Task: estimate the r2SCAN result for Sr2MnWO6 (#14) ((100) biaxial strain, ε = +1.6%) (remark: not the ground state).
Answer: atomic volume 13.1 Å³/atom
Measurements on unstrained Sr2MnWO6 (P21/c) find a volume of 12.92 Å³/atom (diffraction).

Task: estimate the PBEsol result for Ti3Co13 (#187) (under an applied pressure of 8 GPa).
Answer: atomic volume 10.6 Å³/atom

Q: What does PET-MAD-S 1.6 (machine-learned potential) give for Hf4Ag3PdCu4 (Cmmm)?
A: The atomic volume is 16.5 Å³/atom.

Task: estimate the GFN1-xTB (tight binding) result for Ir8Ni (#139).
Answer: atomic volume 15.1 Å³/atom

Q: What does r2SCAN+rVV10 give for Co3PtGe4 (#12)?
A: The atomic volume is 13.7 Å³/atom.

Q: What does r2SCAN give for Cs2NiTeO6 (#164)?
A: The atomic volume is 18.3 Å³/atom.

Task: estimate the PBEsol result for La2CdPtO6 (#148) (uniaxial [1-100] strain of -2.4%).
Answer: atomic volume 13.5 Å³/atom

Q: What does PBEsol give for LaMn2GeSi (I4mm)?
A: The atomic volume is 16.9 Å³/atom.

Task: estimate the MACE-MPA-0 (machine-learned potential) result for Si7C (Pm) (+3% biaxial strain in the (100) plane).
Answer: atomic volume 18.6 Å³/atom

Q: What does r2SCAN give for Y4Ru2NiGa (#166)?
A: The atomic volume is 20.2 Å³/atom.

Task: estimate the PET-OMat-S (machine-learned potential) result for TiRu5Al4 (#123) (under an applied pressure of 2.5 GPa).
Answer: atomic volume 13.6 Å³/atom

Task: estimate the PET-OMat-S (machine-learned potential) result for Co3Ni3Sn2 (#160).
Answer: atomic volume 13.1 Å³/atom

Q: What does PBEsol give for AcAgSO6 (P312)?
A: The atomic volume is 13.0 Å³/atom.

Task: estimate the r2SCAN-L result for Ni9ZnBi2 (#123).
Answer: atomic volume 13.0 Å³/atom

Q: What does r2SCAN give for NiTl2F6 (#164)?
A: The atomic volume is 14.5 Å³/atom.

Task: estimate the LDA result for Rb2Ag2HfS4 (#21).
Answer: atomic volume 24.9 Å³/atom